Computed values

Q: What does HSE06 hybrid DFT give for MgCd2Te3 [Cmc21] (uniaxial ε_[001] = -2.25%, ε⊥ = 0)?
A: The calculated smallest direct gap is 2.220 eV.

Q: What does DFT (PBEsol) give for NaSr2LaTe4 [P2/m]?
A: The calculated smallest direct gap is 0.963 eV.

Q: What does HSE06 hybrid DFT give for TaO2F [Imma]?
A: The calculated smallest direct gap is 4.093 eV.
As measured, TaO2F (perovskite-type with empty A site, Pm-3m) has a band gap of 4.1 eV (powder, diffuse reflectance).

Task: estimate the TASK result for CsSiSe3 [P-1].
Answer: calculated smallest direct gap 2.229 eV

Q: What does HSEsol give for TaNbO2Br4I2 [Cm]?
A: The calculated smallest direct gap is 1.790 eV.

Task: estimate the ωB97X result for Te4As3PI4 [P3m1].
Answer: calculated smallest direct gap 4.872 eV

Task: estimate the DFT (PBEsol) result for LiNaCl2 [I-42d].
Answer: calculated smallest direct gap 5.123 eV

Task: estimate the DFT-LDA result for RbBr3 [P-1].
Answer: calculated smallest direct gap 1.430 eV

Task: estimate the HSE06+D3 result for GaBNAs [P-6m2] (-2% biaxial strain in the (0001) plane).
Answer: calculated smallest direct gap 0.627 eV, energy relative to the unstrained cell 23.96 meV/atom and mean in-plane stress, positive in tension -11.94 GPa

Task: estimate the GAM result for B5As2Sb3 [Imm2].
Answer: calculated smallest direct gap 1.130 eV

Task: estimate the GW (G0W0@HSE06) result for CaSbO2Cl [P21/m] (under biaxial strain of +2% in the (001) plane, other dimensions fixed).
Answer: calculated smallest direct gap 5.882 eV

Q: What does vdW-DF3-opt2 give for Al2NP [P-4m2]?
A: The calculated smallest direct gap is 1.664 eV.

Task: estimate the HSE06 hybrid DFT result for Cu2GeS2Te [Imm2] (-2% [010] uniaxial strain).
Answer: calculated smallest direct gap 1.338 eV, energy relative to the unstrained cell 2.585 meV/atom and uniaxial stress, positive in tension -1.959 GPa

Q: What does GLLB-SC give for Tl2SiF6 [Fm-3m] (at the lattice parameters of Cs2SiF6)?
A: The calculated smallest direct gap is 8.885 eV.

Task: estimate the DD-r2SCANH result for K2Te [P4/nmm].
Answer: calculated smallest direct gap 3.534 eV

Q: What does sX-LDA give for Cd4STe3 [Cm]?
A: The calculated smallest direct gap is 0.890 eV.